First-principles data

tetragonal Na2MoSe4 (I-42m) / HSE06 / calculated least direct gap: 1.10 eV
hexagonal NaSnP (P6_3mc) / HSE06 / calculated least direct gap: 1.70 eV
monoclinic Cs2SnGeBr6 (P2_1/m) / HSE06 / calculated least direct gap: 4.04 eV [measured: Cs2SnGeBr6 (alloy, Pm-3m): band gap 1.9 eV (diffuse reflectance)]
rhombohedral LaZnPO (R-3m) / HSE06 / calculated least direct gap: 1.95 eV [measured: LaZnPO (P4/nmm): band gap 1.5 eV (approximate)]
orthorhombic PbBr2 / HSE06 / calculated least direct gap: 4.18 eV [measured: optical gap 3.97 eV (8 K, polarized reflectance)]
monoclinic YTi2O5F (P2_1/m) / HSE06 / calculated least direct gap: 5.00 eV
tetragonal Pb4CdTe5 (I4/m) / HSE06 / calculated least direct gap: 1.46 eV
cubic AlP / HSE06 / calculated least direct gap: 4.20 eV [measured: smallest direct gap 3.62 eV (zincblende, 298 K)]
trigonal KScMo2O8 (P-3m1) / HSE06 / calculated least direct gap: 5.19 eV
K3AuPo2 (R-3c) / HSE06 / calculated least direct gap: 2.51 eV
monoclinic KGeCl3 (P2_1/m) / HSE06 / calculated least direct gap: 4.51 eV
orthorhombic BaSr2SiO (Imma) / HSE06 / calculated least direct gap: 0.55 eV
monoclinic MoO3 (P2_1) / HSE06+D3 / calculated least direct gap: 3.33 eV / density: 4.38 g/cm³ [measured: MoO3 (Pnma): density 4.7 g/cm³ (298 K); MoO3 (orthorhombic alpha-MoO3, Pnma): smallest direct gap 3.2 eV (nanostructure, diffuse reflectance spectroscopy)]
WMo2Se6 (P-6m2) / HSE06 / calculated least direct gap: 1.69 eV
rhombohedral (NO2)BrF6 (R-3) / PBE+D3 / calculated least direct gap: 2.16 eV
orthorhombic Rb2O2·2H2O (Immm) / HSE06 / calculated least direct gap: 4.83 eV